Simulation summary

In the lab, La (Fm-3m) shows a band gap of 0 eV (fcc, a metal, no gap). LDA (VWN) predicts that fcc La (Fm-3m) has a computed E_g of 0.00 eV.

DFT (PBEsol) predicts that LiCo2O4 (Imma) (remark: not the ground state) has a V/N of 8.9 A^3/atom.

DFT (PBE) gives TaNbV₃Mn (R3m) (+2% (0001) biaxial strain, out-of-plane dimension fixed) an electronic density of states near the Fermi level (within about 0.2 eV) of 0.516 states/eV per atom, a strain energy of 15.20 meV/atom and an average in-plane stress (tensile positive) of 8.245 GPa.

In the lab, SbOF (Pnma) shows a volume of 16.62 Å³/atom (diffraction). PBEsol+D3 predicts that L-SbOF (Pnma) has a V/N of 15.6 A^3/atom.

DFT (PBE) predicts that an atomically thin sheet of stannic sulfide (SnS₂) has a valence band maximum below the vacuum level of 6.82 eV.

DFT (PBEsol) gives an atomically thin sheet of vanadium(III) oxide bromide (VOBr) (+2% equibiaxial in-plane strain) a net magnetic moment μ of 0.67 μB/atom.

As measured, unstrained HFeO2 (Pnma) has an ordered moment of 3.64 μB (for Fe, 64.8 K, neutron powder diffraction). DFT-LDA gives HFeO₂ (Pmn2₁) (shear strain of +6.75% between the [100] and [001] directions) an electronic density of states near the Fermi level (within about 0.2 eV) of 0.512 states/eV per atom, a DOS spin polarization near E_F of -99.20 %, a largest atomic spin magnetic moment of 0.909 μB, a strain energy of 11.98 meV/atom and a tangential stress of 8.490 GPa.

MACE-MPA-0+D3(BJ) (machine-learned potential) predicts that In₂Ga₂AsBi₃ (R3m) has an elastic modulus C44 of 13.04 GPa, a Poisson's ratio (Voigt–Reuss–Hill average) of 0.363, a longitudinal wave velocity of the polycrystalline aggregate of 3.145 km/s, a transverse acoustic velocity v_T in polycrystalline form of 1.459 km/s and an elastic-constant Debye temperature T_D of 153.6 K.

DFT (PBEsol) gives LiPdCd₂ (Fm3̄m) (at 5 GPa) a bulk modulus B_0 of 113 GPa.

DFT (PBE) predicts that HfTi5Si6 (Pmmm) (at 5 GPa) has a computed E_g of 0.00 eV.

LDA (VWN) gives ScTiN₂ (Pmmn) an electronic density of states near the Fermi level (within about 0.2 eV) of 0.317 states/eV per atom.

r2SCAN meta-GGA predicts that V₂Al (P4₂/mnm) (ε_biax = -3.6% in the (001) plane) has an electronic density of states near the Fermi level (within about 0.4 eV) of 0.814 states/eV per atom, a strain energy of 37.82 meV/atom and an average in-plane stress (tensile positive) of -13.03 GPa.

PET-OMAD-S (machine-learned potential) gives Zn3InAlO6 (R3m) (-2% biaxial strain in the (0001) plane) a strain energy of 7.888 meV/atom and an average in-plane stress (tensile positive) of -5.655 GPa.

vdW-DF-cx predicts that SnGeO3 (C2/m) (+1.5% biaxial strain in the (001) plane, other dimensions held) has a directionally averaged hole effective mass (harmonic mean) of 0.506 m_0.

DFT (PBEsol) predicts that HfZr2TiO8 (C222) (-3% uniaxial strain along [100]) has a V/N of 13.3 A^3/atom.

DFT (PBE) predicts that rutile germanium(IV) oxide ([001] axis strained uniaxially by -1%) has a CBM effective mass of 0.19 m_0.

DFT-LDA predicts that CsPbI₂Br (P4/mmm) (at 2 GPa) has a computed E_g of 0.64 eV.

DFT (PBEsol) gives ErCoMnSi2 (I-4m2) (remark: not the ground state) a V/N of 14.6 A^3/atom.

Experimentally, HgGa2S4 (defect chalcopyrite, I-4) has a bulk modulus of 48.1 GPa (powder, high-pressure experiment). PET-MAD-S 1.6+D3(BJ) (machine-learned potential) predicts that mercury gallium sulfide (HgGa₂S₄) (Aem2) has a bulk modulus B_0 of 44 GPa.

Experimentally, Ca2ZnN2 (I4/mmm) has a smallest direct gap of 1.9 eV (crystalline Ca2ZnN2, powder). DFT-LDA predicts that Ca₂ZnN₂ (I4/mmm) has a computed lowest direct band-gap energy E_dir of 1.015 eV.

PET-OMAD-S (machine-learned potential) gives BaAu₅ (P6/mmm) ([11̄00] axis strained uniaxially by +4.5%) a strain energy of 8.783 meV/atom and a stress along the uniaxial loading direction (positive for tension) of 2.745 GPa.

r2SCAN+D3(BJ) predicts that In4Ga4S3Se5 (P3m1) (+4.5% shear strain between [1-100] and [0001]) (remark: doubtful) has a directionally averaged hole effective mass (harmonic mean) of 0.324 m_0.

As measured, GaN (F-43m) has a highest zone-centre phonon of 552 cm⁻¹. DFT (PBE) gives zinc-blende GaN (F-43m) (remark: without LO-TO splitting) a highest-frequency Γ mode without LO–TO splitting of 513 cm⁻¹.

In the lab, Nb2O5 (orthorhombic, Pbam) shows a band gap of 3.5 eV. DFT (PBE) predicts that diniobium pentoxide (Nb₂O₅) (I4/mmm) has a computed lowest direct band-gap energy E_dir of 1.039 eV.

DFT (PBEsol) predicts that TiNbC₂ (Fd3̄m) has a formation energy of -0.81 eV per atom.

DFT (PBEsol) predicts that PdAuBi₈ (C222) (ε_biax = -3% in the (100) plane) has an electronic density of states near the Fermi level (within about 0.2 eV) of 0.573 states/eV per atom, a strain energy of 13.07 meV/atom and an average in-plane stress (tensile positive) of -2.598 GPa.

DFT-LDA predicts that MnFePdNi₅ (P4/mmm) (-2.25% (001) biaxial strain, out-of-plane dimension fixed) has an electronic density of states near the Fermi level (within about 0.2 eV) of 0.888 states/eV per atom, a DOS spin polarization near E_F of -17.07 % and a largest atomic spin magnetic moment of 2.843 μB.

Experiment gives unstrained ZrO2 (tetragonal, P42/nmc) a band gap of 5.8 eV. GW (G0W0 from PBE) gives tetragonal zirconium(IV) oxide ([110] axis strained uniaxially by +2%) a computed E_g of 5.29 eV.

PBE+D3(BJ) gives NaAuClI (Pmm2) (on the lattice of CuAuClI) (remark: doubtful) a mean nearest-neighbour distance of 2.624 Å.

DFT-LDA gives ordered Sn₀.₅Ge₀.₅O₂ (Cmmm) a lowest Γ-point phonon frequency excluding acoustic modes (imaginary reported as negative) of 114.4 cm⁻¹.

HSE06 hybrid DFT predicts that CaSc₂Ge₂ (P4mm) (constrained to the CaSc₂Si₂ lattice) has a computed lowest direct band-gap energy E_dir of 1.059 eV.

SevenNet-0 (machine-learned potential) gives Mn₂FeNi₉ (P4/mmm) a V/N of 11.2 A^3/atom.